Calculations on a H interstitial defect in BeGa2SnAs4 (I-4) with r²SCAN (remark: sensitive to the k-mesh, may include the filling of a band) yield a single-atom hydrogen binding energy in the host of -1.86 eV.
Calculations on CuNi2Te2(012) (Pmm2) (treated as non-magnetic) with r²SCAN yield a surface energy per unit area of 0.39 J/m^2.
Calculations on TiZnGa2 (P4/mmm) with r²SCAN yield a volume per atom of 14.8 Å3/atom.
With r²SCAN, we obtain for alpha-magnesium pyrophosphate an E_form of -2.77 eV per atom.
Calculations on CsAgUSe3 (Cmcm) with r²SCAN+rVV10 (remark: the magnetic order is undecided) yield a max. atomic moment of 2.00 μ_B and a magnetization of 0.13 T.
With r²SCANh, we obtain for Mg15BeSi16As32 (P-4) a total magnetic moment per atom of 0.00 μ_B/atom.
With r²SCAN, we obtain for Ga5V4O16(PO4)·H2O (P1) a volume per atom of 17.0 Å3/atom.
Calculations on CeNbO4 (cerium niobate) (I4_1/a) with r²SCAN+U yield an E_form of -3.51 eV per atom.
Calculations on Co2Al9 (P2_1/c) with r²SCAN yield a transport spin polarization (negative if minority spins dominate) of 0.00 %, a smallest principal value of the plasma frequency tensor of 2.41 eV, a ħω_p (largest principal component) of 3.85 eV, a ρλ figure of merit of 26.4 10⁻¹⁶ Ω m², a ρ × λ (best axis) of 18.4 10⁻¹⁶ Ω m² and a ρλ along the worst axis of 38.9 10⁻¹⁶ Ω m².
With r²SCAN+rVV10, we obtain for Ac2SiCl2 (P-3m1) a crystallographic density Dx of 5.85 g/cm^3, an energy relative to competing phases of -19 meV/atom and a cohesive energy per atom of 4.92 eV per atom.
With r²SCAN+D4, we obtain for Ge3AsTe4 (R-3m) a volume per atom of 28.3 Å3/atom.
As measured, YZn (Pm-3m) has a formation enthalpy of -89.7 kJ/mol (give or take 0.023, extrapolated from higher temperatures, at 298 K, from the vapour pressure of zinc). Calculations on B2 YZn (Pm-3m) with r²SCAN yield an E_form of -0.39 eV per atom.
With r²SCAN, we obtain for LiTa6Nb12C15S6 (P-31m) a bulk modulus B of 125 GPa.
Calculations on CaPaSb2 (I4_1/amd) with r²SCAN yield an energy relative to competing phases of 9 meV/atom.
Calculations on Ti3Ru4Si (Im-3m) with r²SCAN yield a volume per atom of 13.8 Å3/atom.
With r²SCAN, we obtain for La8Sc7HfO24 (P-1) a total magnetic moment per atom of 0.00 μ_B/atom.
Calculations on Li6MgTe4 (P4_2/nmc) with optB86b-vdW yield a calculated energy band gap of 2.64 eV.
Calculations on MgNbOsIr(210) (F-43m) with r²SCAN yield a work function φ of 3.91 eV.
With r²SCAN, we obtain for CaPtIn2 (Cmcm) a bulk modulus B of 75 GPa.
With r²SCAN+rVV10, we obtain for Ra9Hg2Se9 (I4/mmm) an E_form of -1.99 eV per atom.
Calculations on InSiS (R-3m) with the RPA on parting layers (on PBEsol's orbitals, with optB86b-vdW's spacing and relaxation) yield a RPA exfoliation energy of 14.9 meV/Å².
Calculations on the (0001) surface of Hf3Ti2N6 (R-3m) with GGA-PBEsol yield a work function φ of 3.99 eV.
Calculations on Ti5Fe4Tl2 (Cmmm) with r²SCAN (remark: the magnetic order is undecided) yield a max. atomic moment of 1.90 μ_B, a magnetization of 0.08 T and an abs(P(EF)) of 24 %.
With r²SCAN, we obtain for ScMg2Ni (Cmcm) a crystallographic density Dx of 3.33 g/cm^3, an energy relative to competing phases of 66 meV/atom, a cohesive energy per atom of 3.20 eV per atom and an electronic density of states at the Fermi level N(EF) of 0.69 per eV per atom.
Calculations on NaLiBe3O4 (I4/m) with r²SCAN yield a total magnetic moment per atom of 0.00 μ_B/atom.
With r²SCAN, we obtain for Ni9Au2O13 (P2/m) a volume per atom of 11.0 Å3/atom.
With r²SCAN, we obtain for Ta3Co4Be8 (Fm-3m) a crystallographic density Dx of 9.08 g/cm^3, a cohesive energy per atom of 5.15 eV per atom and an electronic density of states at the Fermi level N(EF) of 0.48 per eV per atom.
With a search for hops corrected in HSE06 (with a learned potential, which alone relaxed some or all structures), we obtain for CaGeO3 (R-3) (ion: Cu, by: interstitial, directions: 1) a copper interstitial migration energy along the most favorable pathway (HSE06) of 2.22 eV.
With r²SCAN, we obtain for Ge3SiO8 (Cmmm) an electron DOS mass of 0.32 mₑ, a hole density-of-states effective mass of 1.37 mₑ, a smallest splitting between the lowest and next conduction bands near the conduction band minimum of 2.96 eV, an effective electron mass mn* in the direction of lowest mass of 0.28 mₑ, a heaviest principal electron mass of 0.35 mₑ and a magnitude of the exchange splitting of the conduction band edge of 0.00 eV.
Calculations on La3RhC4 (Immm) with r²SCAN+rVV10 yield a bulk modulus B of 121 GPa.
With r²SCAN+rVV10, we obtain for ordered Zr0.5Ti0.5O2(11-1) (P2/c) a surface energy per unit area of 0.89 J/m^2.
Calculations on ScAl3C3 (P63/mmc) (start: r²SCAN) with GW (G0W0@r²SCAN) yield a calculated energy band gap of 0.97 eV.